C6H14Cl2N8Sn (P21/c): calculated and measured properties

Volume: calculated: r²SCAN+rVV10 10.58 Å³/atom | measured: 11.27 Å³/atom (293 K, diffraction)